Computed values

## V₃P in Pm3̄n
GGA-PBEsol results
density of states within about 0.2 eV of the Fermi energy: 0.667 states/eV per atom
arithmetic mean of the Voigt and Reuss shear moduli: 137.0 GPa
E_VRH: 343.2 GPa
single-crystal elastic constant C11: 423.3 GPa
single-crystal elastic constant C12: 135.1 GPa
single-crystal elastic constant C44: 132.4 GPa

## ScAs3Se2Te4 in R3m
HSE06 hybrid DFT results
calculated min. direct gap: 0.850 eV

## BiAg₃Se₄ in I4̄2m
r2SCAN meta-GGA results
density of states within about 0.2 eV of the Fermi energy: 0.499 states/eV per atom

## Al₃TaW₂ in Cmmm
HISS results
mean atomic volume: 15.5 Å³ per atom

## RuMn₂C₆P₆ in P3̄1m
PBEsol+SOC results
remark: not the ground state
density of states within about 0.4 eV of the Fermi energy: 0.173 states/eV per atom
maximum spin magnetic moment on a single atom: 4.013 Bohr magnetons
largest orbital moment magnitude on any atom: 0.006 Bohr magnetons

## anatase (titanium dioxide), under uniaxial strain of +1.6% in the [001] direction, other dimensions fixed
HSE06 hybrid DFT results
calculated min. direct gap: 4.013 eV
strain energy: 1.663 meV atom⁻¹
uniaxial normal stress (compression negative): 3.560 GPa
expt.: unstrained TiO2 (anatase, I41/amd): smallest direct gap = 3.98 eV (experiment quoted from earlier work)

## Na2LiInCl6 in R3
DFT-LDA results
mean atomic volume: 23.1 Å³ per atom

## MgCa₅ in P6̄m2
r2SCAN meta-GGA results
density of states within about 0.2 eV of the Fermi energy: 1.131 states/eV per atom
Drude plasma energy ħω_p averaged over directions: 3.741 eV
intraband plasma energy for polarisation parallel to the basal plane: 3.458 eV
intraband plasma energy for polarisation parallel to the c axis: 4.252 eV
ρ × λ (directional average): 16.40 10⁻¹⁶ Ω m²
ρ0λ within the basal plane: 17.81 10⁻¹⁶ Ω m²

## AlCu₂Mo in P4/mmm
GGA-PBEsol results
ρ(300 K): 20.2 μΩ·cm

## ordered Rb₂S₀.₅Se₀.₅ in P4/mmm
r2SCAN meta-GGA results
formation energy: -1.24 eV/atom

## Ga₂SeTe₂ in Imm2, at 4 GPa
r2SCAN meta-GGA results
a: 4.035 angstrom
b: 11.93 angstrom
cell length c: 5.622 angstrom
ρ_calc: 5.811 g/cm3
average nearest-neighbor distance ⟨dNN⟩: 2.441 angstrom
shortest Te nearest-neighbour distance: 2.602 angstrom

## Rb2NbO3F in I4mm
r2SCAN+D3(BJ)-ATM results
average high-frequency dielectric constant: 3.532
long-wavelength index of refraction (isotropic average): 1.879
optical birefringence (extraordinary minus ordinary): -0.303

## NiFe₂W in I4/mmm
r2SCAN meta-GGA results
ρ_calc: 12.13 g/cm3
average nearest-neighbor distance ⟨dNN⟩: 2.554 angstrom
a: 3.612 angstrom
cell length c: 7.434 angstrom
average nearest-neighbor distance at the 12-coordinate Fe site: 2.579 angstrom

## TaAgCs₂Se₄ in Fddd, uniaxial strain ∥ [010]: -1%
r2SCAN meta-GGA results
mean atomic volume: 36.1 Å³ per atom

## Cu₃MoTi₄ in P4mm
WC results
density of states within about 0.2 eV of the Fermi energy: 0.879 states/eV per atom

## ordered Ge₀.₅Si₀.₅C in P4̄m2, (001)-plane biaxial strain: +1.2%
HSE06 hybrid DFT results
calculated VBM–CBM gap: 2.43 eV

## Zn2OS in I-42d
r2SCAN meta-GGA results
a: 4.962 angstrom
cell length c: 9.923 angstrom
ρ_calc: 4.862 g/cm3
average nearest-neighbor distance ⟨dNN⟩: 2.082 angstrom
shortest S nearest-neighbour distance: 2.316 angstrom
longest S–X distance (X = first-shell neighbor): 2.316 angstrom

## PbSc2S4 in R-3m
DFT-LDA results
formation energy: -1.56 eV/atom

## LiZrIrSi in F-43m
DFT-LDA results
effective mass of electrons: 0.43 m0

## Sn₃HgPb₂S₆ in C2/m
SevenNet-l3i5 (machine-learned potential) results
bulk modulus K: 21 GPa

## ordered Cs₀.₅K₀.₅BiO₂ in C2
r2SCAN+D3(BJ) results
formation energy: -1.48 eV/atom

## Cd3Zn2Se4Te in Cm, at 2 GPa
HSE06 hybrid DFT results
mean atomic volume: 26.7 Å³ per atom

## calcium oxide in P6₃/mmc, (0001) in-plane biaxial strain of +1.5%, no out-of-plane cell relaxation
HSE06 hybrid DFT results
calculated VBM–CBM gap: 4.73 eV
expt.: unstrained CaO (Fm-3m): band gap = 6.9 eV (direct, from optical data)

## Ni₂FeTe₃ in R3̄c
r2SCAN meta-GGA results
formation energy: -0.05 eV/atom